InBN2 in P3m1, on the lattice of GaBN2 by AM05 → hole mass (harmonic mean over directions) 0.666 m_e
pyrite-type FeTe2 in Pa-3 by DFT (LDA) → formation energy -0.11 eV/atom; vs expt.: FeTe2 (ε, Pnnm): formation enthalpy = -17.3 kcal/mol (298 K)
delafossite TaAgN₂ in R3̄m, No. 166, under biaxial strain of +2% in the (0001) plane, other dimensions fixed by mBJ → mean electron effective mass 0.49 m_e
ordered Ba₀.₅Sr₀.₅MnO₃ in P6̄m2, No. 187, nonmagnetic calculation by DFT-PBE → lattice constant a 5.617 Å, lattice constant c 4.769 Å, density 5.490 g/cm³, mean distance to the nearest neighbour 2.075 Å
AlB₅As₆ in Amm2, No. 38 by DFT (LDA) → formation energy 0.50 eV/atom
Sb₂SeTe₂, two-dimensional (2D) nanosheet, strained -3% along both in-plane axes by DFT-PBEsol (remark: doubtful) → electron affinity 4.24 eV
TaScO₄ in P4̄m2, No. 115 by SevenNet-l3i5+D3(BJ) (machine-learned potential) → formation energy -3.09 eV/atom
YGe₂SbTe₅ in P3m1, No. 156, at the lattice parameters of ScGe₂SbTe₅ by DFT-PBE → computed band gap 0.45 eV
SnZrSe₄, two-dimensional (2D) nanosheet, ΔL/L0 = +2.4% along the in-plane direction orthogonal to a shortest lattice vector, other dimensions clamped by SevenNet-0 (machine-learned potential) → energy relative to the unstrained cell 2.445 meV/atom, uniaxial stress, positive in tension 0.760 N/m
CdHgSSe in R3m by DFT-HSE06 → computed band gap 0.78 eV
MnP-type NiSi in Pnma, -1.6% biaxial strain in the (010) plane by DFT-PBEsol → longest distance from Ni to its first shell of neighbours 2.644 Å, strain normal to the (010) plane 2.064 %
CSi₂O₆ in C2, No. 5 by GW (G₀W₀@PBE) → computed smallest direct gap 9.504 eV
CsCl-type CsI, under 4 GPa by DFT-PBE → hole mass (harmonic mean over directions) 0.719 m_e
cubic TiBaO₃, -1% (001) biaxial strain by DFT-PBEsol → computed smallest direct gap 1.837 eV; vs expt.: unstrained TiBaO3 (Pm-3m): band gap = 3.41 eV (thermal gap from high-temperature equilibrium conductivity (above 600 C), conductivity minimum vs PO2)
Bi2Ga2AlN5 in I-4m2 by PET-OMAD-S (machine-learned potential) → formation energy -0.04 eV/atom
WTaV₂C₄ in C2/m, No. 12 by DFT-PBEsol → density 10.98 g/cm³, mean distance to the nearest neighbour 2.090 Å, lattice constant a 9.946 Å, lattice constant b 3.022 Å, lattice constant c 5.261 Å, β of the conventional cell 99.97 °
TaNb6N7 in R-3, at 9 GPa by PET-OMat-S (machine-learned potential) → volume 10.7 Å³/atom
ZnLiPS₄ in I4̄, No. 82, -1.5% (001) biaxial strain by SevenNet-l3i5 (machine-learned potential) → volume 21.7 Å³/atom; vs expt.: unstrained ZnLiPS4 (I-4): volume = 20.96 Å³/atom (diffraction)
Mg4HfSiO8 in C2/m, at 12 GPa by DFT-r2SCAN (remark: doubtful) → hole mass (harmonic mean over directions) 3.281 m_e
ordered Hg₀.₅Zn₀.₅Se in P3m1, No. 156, -0.8% (0001) biaxial strain by SevenNet-0 (machine-learned potential) → volume 26.8 Å³/atom
t-HfO₂, under biaxial strain of +3% in the (110) plane, other dimensions fixed by DFT-PBE (remark: without LO-TO splitting) → highest zone-center phonon frequency 623 cm-1; vs expt.: unstrained HfO2 (monoclinic, P21/c): highest zone-centre phonon = 774 cm⁻¹ (highest Raman-active mode, Raman spectroscopy)
thenardite (Na2SO4) in Fddd, +4.5% biaxial strain in the (001) plane by PET-OMAD-S (machine-learned potential) → energy relative to the unstrained cell 11.25 meV/atom, mean in-plane stress, positive in tension 2.649 GPa
Ga₂Zn₃Ag₃ in Amm2, No. 38 by DFT-PBEsol → density 8.808 g/cm³, mean distance to the nearest neighbour 2.738 Å, lattice constant a 4.616 Å, lattice constant b 5.659 Å, lattice constant c 9.514 Å, mean distance from the Ag site to its 12 nearest neighbours 2.805 Å
ZrCr₂CN₂ in I4mm, No. 107, -2.4% (001) biaxial strain by PET-OMat-S (machine-learned potential) → volume 10.0 Å³/atom
westerveldite (FeAs), +1.2% (010) biaxial strain by DFT-r2SCAN → largest spin moment on one atom 1.946 μB; vs expt.: unstrained FeAs (MnP type, Pnma): ordered moment = 0.51 μB (for Fe, double helix)
Ge7Si in P3m1, -2.25% uniaxial strain along [11-20] by DFT-r2SCAN → lowest optical phonon at the zone centre (negative if imaginary) 52.70 cm⁻¹
Li2BiNbO6 in R3 by DFT (LDA) (remark: doubtful) → hole mass (harmonic mean over directions) 2.070 m_e
Al₄Cu in C2/m, No. 12, under 10 GPa by CHGNet 0.3.0 (machine-learned potential) → volume 14.1 Å³/atom
HfTiO4 in I-4m2, -1% biaxial strain in the (001) plane by PBE+U → computed smallest direct gap 2.820 eV
AlGa₅N₆ in P31m, No. 157, +1.5% (0001) biaxial strain by DFT-PBE (remark: without LO-TO splitting) → highest zone-center phonon frequency 659 cm-1
ordered PtSi₀.₂₅Ge₀.₇₅ in Pm, No. 6 by DFT-r2SCAN → density of states within about 0.2 eV of the Fermi level 0.232 states/eV per atom
ordered Pt₂Ge₀.₅Si₀.₅ in P6̄m2, No. 187 by DFT-PBE → density 15.62 g/cm³, mean distance to the nearest neighbour 2.548 Å, lattice constant a 4.157 Å, lattice constant c 6.256 Å, mean distance from the Pt site to its first shell of neighbours 2.851 Å